First-principles data

Formula & Symmetry & Case & measured & Method & Result \\
\hline
IrSi & P2$_{1}$3, cubic & - & IrSi (Pnma): volume 13.99 Å³/atom (diffraction) & PBEsol & average volume per atom 13.2 Å3/atom \\
InAs(001) & Pa-3, cubic & 3.8 Å film & InAs (F-43m): ionisation energy 5.3 eV (photoemission threshold) & PBEsol & IP 5.35 eV \\
GeSiO4 & I41md & (110) surface, 6.5 Å film & - & PBEsol & surface energy 1.14 J/m2 \\
AlNa$_{3}$GeSe & Cc, monoclinic & $\mathrm{V_{Na}}$ (q = 0) defect (6-fold site), 24-atom cell & - & PBEsol & net spin magnetic moment per cell 1 μB; largest atomic spin magnetic moment 0.081 μB \\